Calculated properties

When CsFe2P2 in I4/mmm (on the lattice of CsFe2As2) is calculated with PET-OMat-S (machine-learned potential), the single-crystal elastic constant C44 is 20.93 GPa, the ν_VRH is 0.133, the polycrystalline P-wave velocity is 3.831 km s⁻¹, the polycrystalline shear wave velocity is 2.492 km s⁻¹ and the ΘD (elastic) is 288.7 K.

We ran DFT-PBEsol on BeHgZn3Se5 in C222 (C2-type order, 40% pairs of dissimilar atoms) and found that its directionally averaged hole effective mass (harmonic mean) is 0.217 m_e.

When BaMn2Al2 in I4/mmm is calculated with optB86b-vdW, the D(E) averaged from about 0.2 eV below to about 0.2 eV above EF is 1.361 states/eV per atom and the largest local magnetic moment (spin contribution) is 3.213 μ_B.

We ran DFT-PBEsol on LaVS4 in I41/a and found that its min. optical phonon freq. at Γ (imag. as negative) is 28.23 cm^-1.

We ran N12-SX on Na2InScSe4 in I-4 (on the lattice of Na2InGaSe4) and found that its theoretical direct band gap is 3.585 eV.

We ran PET-OMat-S (machine-learned potential) on Zr2Ti2Mo3N7 in R3m and found that its min. optical phonon freq. at Γ (imag. as negative) is 76.10 cm^-1.

When ordered In0.5Ga0.5F3 in R-3 is calculated with DFT-PBEsol, the average electron effective mass is 0.50 m_e.

When C18H12F4 in P-1 is calculated with TM, the theoretical VBM–CBM gap is 1.52 eV.

We ran DFT (LDA) on Xe in Fm-3m and found that its mean atomic volume is 50.1 Å³/atom.

When TiNi3Ge2 in P63/mmc (uniaxial strain ∥ [0001]: -1.6%) is calculated with DFT-PBEsol, the D(E) averaged from about 0.4 eV below to about 0.4 eV above EF is 0.690 states/eV per atom, the elastic strain energy is 2.423 meV/atom and the tension-positive uniaxial stress is -3.757 GPa.

When MgNi2Al in Fm-3m is calculated with DFT-HSE06, the enthalpy of formation is -0.44 eV per atom.

We ran PET-MAD-S 1.6 (machine-learned potential) on MgCd2Y3Au2Ag in Ama2 and found that its polycrystalline shear wave velocity is 1.822 km s⁻¹ and its ΘD (elastic) is 214.9 K.

We ran PBEsol+DMFT on rutile VO2 (applied [110]–[001] shear of +2.25%) and found that its largest persistent d-electron local moment in the paramagnet is 0.686 μ_B, its max. instantaneous d moment is 1.589 μ_B and its QP mass enhancement is 2.034.

We ran WC on Co8Pt in I4/mmm and found that its D(E) averaged from about 0.2 eV below to about 0.2 eV above EF is 1.085 states/eV per atom, its spin polarisation in the vicinity of the Fermi level is -62.62 % and its largest local magnetic moment (spin contribution) is 1.660 μ_B.

We ran HISS on MnNiSi in P63/mmc (at 1.5 GPa) and found that its D(E) averaged from about 0.2 eV below to about 0.2 eV above EF is 0.235 states/eV per atom, its spin polarisation in the vicinity of the Fermi level is -6.36 % and its largest local magnetic moment (spin contribution) is 4.155 μ_B.

As measured, unstrained ReSTe (F-43m) has a = 10.044 Å (296 K, diffraction). We ran DFT-r2SCAN on ReSTe in F-43m ((111)-plane biaxial strain: +1%) and found that its a-axis lattice constant is 10.18 Å, its mass per unit volume is 8.701 g cm⁻³, its mean nearest-neighbour (NN) spacing is 2.497 Å, its minimum first-shell coordination distance d_min of Re is 2.331 Å, its maximum distance from Re to its first-shell neighbors is 2.333 Å and its εzz (z normal to the (111) plane) is -0.557 %.

When MgCoIrSn in F-43m ((110)-plane biaxial strain: +1.5%) is calculated with HLE17, the magnetic moment is 0.28 Bohr magnetons per atom.

We ran PBEsol+SOC on CrPt2Al4 in R-3m and found that its D(E) averaged from about 0.4 eV below to about 0.4 eV above EF is 0.230 states/eV per atom, its largest local magnetic moment (spin contribution) is 2.816 μ_B and its magnitude of the largest atomic orbital magnetic moment is 0.035 μ_B.

We ran DFT-r2SCAN on RbK4AgAs2 in R-3m and found that its theoretical VBM–CBM gap is 1.13 eV.

Measurements on NiAl (Pm-3m) find a volume of 11.96 Å³/atom (diffraction). We ran LAK on NiAl in R-3m and found that its mean atomic volume is 12.6 Å³/atom.

When ordered Mg0.5Cd0.5GeAs2 in C2 (C2 ordering) is calculated with r2SCAN+D3(BJ) (remark: doubtful: it includes the strain energy of another functional's geometry), the energy relative to the I-4 ordering is 1.021 meV/atom.

We ran DFT-r2SCAN on theta-Al2Cu in I4/mcm (-2.4% biaxial strain in the (100) plane) and found that its D(E) averaged from about 0.2 eV below to about 0.2 eV above EF is 0.311 states/eV per atom and its average in-plane stress (σxx + σyy)/2 (tensile > 0) is -5.554 GPa.

When AlB2N3 in C2/m (P = 1.5 GPa) is calculated with rev-vdW-DF2, the average electron effective mass is 0.61 m_e.

We ran PET-MAD-S 1.6 (machine-learned potential) on Sr5Ga5Si in P-6m2 and found that its min. optical phonon freq. at Γ (imag. as negative) is 66.56 cm^-1.